Task: estimate the DFT (r2SCAN) result for Zn3CdTeSe3 (space group R3m).
Answer: harmonic mean of the directional hole effective masses 0.276 m₀ and formation energy referenced to the P-43m phases of Zn3CdTe4 and Zn3CdSe4 17.07 meV atom⁻¹

Task: estimate the DFT (LDA) result for a neutral Si vacancy (site 2 of 4) in CoNi3Si8 (space group C2/m) (36-atom cell).
Answer: mean density of states in a window of roughly ±0.4 eV centred on E_F 0.258 states/eV per atom

Q: What does DFT (r2SCAN) give for the (010) surface of ordered Ga0.75Al0.25P0.25As0.75 (space group Cm) (film thickness 4.0 Å)?
A: The nearest-neighbor distance averaged over all atoms is 2.346 angstrom, the height difference between the highest and lowest nuclei in the film is 2.557 angstrom and the min. internuclear distance is 2.283 angstrom.

Q: What does PBEsol+D3(BJ) give for the (100) surface of In2AlSb3 (space group I-4m2) (film thickness 9.2 Å)?
A: The valence band maximum below the vacuum level is 4.51 eV.

Task: estimate the DFT-PBE result for AuIn4 (space group Ccce).
Answer: a-axis lattice constant 6.414 angstrom, b lattice parameter 12.37 angstrom, unit cell dimension c 6.531 angstrom, density 8.415 g/cm3, nearest-neighbor distance averaged over all atoms 2.897 angstrom and average distance from Au to its 8 nearest neighbors 2.898 angstrom

Q: What does DFT-PBEsol give for fluorite-type cobalt disilicide (space group Fm-3m)?
A: The a-axis lattice constant is 5.313 angstrom.
In the lab, it shows a = 5.365 Å (300 K).

Q: What does DFT (LDA) give for a neutral Se vacancy in wurtzite ZnSe (space group P63mc) (under +2% of biaxial strain in the (0001) plane, 36-atom cell, Se-rich)?
A: The energy of formation is 4.26 eV.

Task: estimate the r²SCAN+SOC result for the (001) surface of PtSn4 (space group Ccce) (6.4 Å film).
Answer: workfunction 4.36 eV
When PtSn4 (orthorhombic PtSn4, Ccce) is measured, the work function is 4.7 eV (film, (010) face, photoemission secondary electron cut-off).

Q: What does DFT-PBEsol give for ScTaN2 (space group P63/mmc)?
A: The mean density of states in a window of roughly ±0.4 eV centred on E_F is 0.045 states/eV per atom.

Q: What does optB88-vdW give for LaScTa2O8 (space group Cm)?
A: The formation enthalpy is -3.58 eV per atom.

Q: What does DFT-PBEsol give for the (010) surface of TiGe2 (space group Immm) (3.5 Å film)?
A: The surface energy is 1.27 J/m^2.

Q: What does DFT-PBEsol give for ordered Al2.5Ga0.5N2P (space group P31m)?
A: The v_t (polycrystal) is 4.721 km s⁻¹ and the elastic Debye temperature θ_D is 658.3 K.

Task: estimate the HSE03 result for a (001) film of CsI (about 8 Å thick, with Rb for the outermost Cs).
Answer: computed minimum vertical band gap 4.565 eV

Task: estimate the revPBE+D3(BJ) result for the (11-20) surface of ilmenite-type lithium metaarsenate (film thickness 4.8 Å).
Answer: computed minimum vertical band gap 3.396 eV

Q: What does DFT (r2SCAN) give for ordered In0.6Ga0.2Al0.2P0.4As0.6 (space group Cm)?
A: The formation enthalpy is -0.44 eV per atom.

Q: What does DFT (r2SCAN) give for neutral Sb on the Ga site (Sb_Ga) (site 1 of 3) in Ga5AlSb6 (space group P2) (24 atoms per supercell, pure elements as reference) (remark: doubtful)?
A: The energy of formation is 2.07 eV.

Q: What does PET-MAD-S 1.6 (machine-learned potential) give for the (110) surface of γ-CuTi-type ZrAg (film thickness 4.9 Å)?
A: The surface energy is 1.54 J/m^2.

Q: What does DFT-PBEsol give for In substituting for Zn in ZnCr2O4 (space group I41/amd) (1 in 4)?
A: The substitution energy E_sub is 1.85 eV.

Q: What does DFT (LDA) give for a freestanding sheet of TaSnSe4 (space group P2/m) (1-layer-thick film)?
A: The cleavage energy is 0.35 J/m^2.

Q: What does MACE-MPA-0 (machine-learned potential) give for Sb3Ga3P2As4 (space group Cm)?
A: The formation enthalpy is -0.07 eV per atom.

Q: What does DFT-PBEsol give for the (010) surface of GeSi3C3Sn (space group Cm) (film thickness 3.4 Å)?
A: The nearest-neighbor distance averaged over all atoms is 1.903 angstrom, the height difference between the highest and lowest nuclei in the film is 2.693 angstrom and the min. internuclear distance is 1.686 angstrom.

Q: What does DFT (r2SCAN) give for Cu on the Cr site (Cu_Cr) in Sr3CrN3 (space group P63/m) (on 1 of 4 sublattice sites)?
A: The a-axis lattice constant is 7.715 angstrom, the unit cell dimension c is 5.265 angstrom, the average distance from the dopant site to its 3 nearest neighbors is 2.004 angstrom and the change in cell volume per atom is -1.137 %.

Q: What does DFT-PBEsol give for the (100) surface of TaAs (space group I41md) (3.5 Å film)?
A: The conduction band minimum below the vacuum level is 4.88 eV.

Q: What does DFT-PBE give for the (110) surface of Fe2PtNi (space group Pmmm) (film thickness 8.6 Å)?
A: The nearest-neighbor distance averaged over all atoms is 2.514 angstrom, the height difference between the highest and lowest nuclei in the film is 6.477 angstrom and the min. internuclear distance is 2.469 angstrom.